Calculated properties

Compound  Symmetry  System  Theory  Remark  Highest zone-center phonon [cm-1]  measured
MoHfN2  P-3m1, No. 164  -  PBE  without LO-TO splitting  544  -
rutile-type ZrO2  -  -  rigid-ion Morse (force field)  without LO-TO splitting  929  ZrO2 (monoclinic, P21/c): highest zone-centre phonon 753 cm⁻¹ (powder, Raman spectroscopy)
Mg2HfNbO6  P4/mmm  -  SevenNet-0 (machine-learned potential)  without LO-TO splitting  709  -
GaFeBi2O6  R3, No. 146  -  MACE-MPA-0 (machine-learned potential)  without LO-TO splitting  598  -
rock-salt CaS  -  -1.5% isotropic strain within the (001) plane  PBE  without LO-TO splitting  240  unstrained CaS (Fm-3m): highest zone-centre phonon 229 cm⁻¹ (single crystal, infrared reflection)
MoSSe  -  sheet  GFN1-xTB (tight binding)  without LO-TO splitting  377  -
cubic SrTiO3  Pm-3m  at 16 GPa  PET-MAD-S 1.6 (machine-learned potential)  without LO-TO splitting  615  SrTiO3 (cubic perovskite, Pm-3m) at ambient pressure: highest zone-centre phonon 546 cm⁻¹ (earlier experimental reports)
NbK2Cl3Br3  R3m, No. 160  -  MACE-MPA-0 (machine-learned potential)  without LO-TO splitting  284  -
CuPt-type GaInAs2  -  +1.6% isotropic strain within the (0001) plane  PBE  without LO-TO splitting  229  -
TiPbO3  R32, No. 155  with the lattice vectors of PbSnO3  PBE  without LO-TO splitting  605  unstrained TiPbO3 (tetragonal perovskite, P4mm): highest zone-centre phonon 626.8 cm⁻¹ (ceramic, 300 K, unpolarised Raman)
Co5PtZrGe6  Cmm2, No. 35  -  PET-OMat-S (machine-learned potential)  without LO-TO splitting  336  -
ZnIn2HfO6  R-3  -  SevenNet-l3i5 (machine-learned potential)  without LO-TO splitting  661  -